triclinic C$_{28}$H$_{26}$N$_4$S$_4$ (No. 2) (at 1.5 gigapascals) was studied in r2SCAN+D3(BJ), where its mean atomic volume equals 9.2 A^3/atom. Measurements on C28H26N4S4 (P-1) at ambient pressure find a volume of 10.55 Å³/atom (133 K, diffraction). orthorhombic V$_5$W$_3$Pd$_4$ (No. 44) was studied in PBEsol, where its mean atomic volume equals 14.3 A^3/atom. monoclinic Ba$_4$Sr$_3$MgGe$_4$ (No. 6) (+0.75% equibiaxial strain in (001)) was studied in MACE-MPA-0+D3(BJ) (machine-learned potential), where its mean atomic volume equals 33.4 A^3/atom. Within PET-MAD-S 1.6 (machine-learned potential), orthorhombic Sn$_2$ZnSSe$_2$ (No. 36) is found to have a mean atomic volume of 28.3 A^3/atom. Within PET-OMat-S (machine-learned potential), gamma-Nb$_4$N$_3$ (under uniaxial strain of +0.75% in the [110] direction) is found to have a mean atomic volume of 12.2 A^3/atom. cubic Mo$_3$Ag (No. 223) was studied in PET-OMAD-S (machine-learned potential), where its mean atomic volume equals 15.4 A^3/atom. Within r2SCAN, Hg2Cd2S3Te (P4mm) is found to have a mean atomic volume of 24.1 A^3/atom. Within PBEsol, CaMgAuSi2 (I-4m2) is found to have a mean atomic volume of 19.0 A^3/atom. Within PET-OMat-S (machine-learned potential), trigonal CoPt$_2$Cu$_2$ (No. 164) (under uniaxial strain of -2.4% in the [0001] direction) is found to have a mean atomic volume of 13.3 A^3/atom. orthorhombic ScAuSn (No. 62) was studied in PET-MAD-S 1.6 (machine-learned potential), where its mean atomic volume equals 21.2 A^3/atom. In experiments on ScAuSn (F-43m), the volume is 22.04 Å³/atom (diffraction). Within MACE-MPA-0 (machine-learned potential), rhombohedral Cd$_5$Zn$_2$Te$_7$ (No. 160) is found to have a mean atomic volume of 34.7 A^3/atom. Within r2SCAN, tetragonal Pd$_6$SbTe$_2$ (No. 107) (-0.5% equibiaxial strain in (001)) is found to have a mean atomic volume of 19.1 A^3/atom.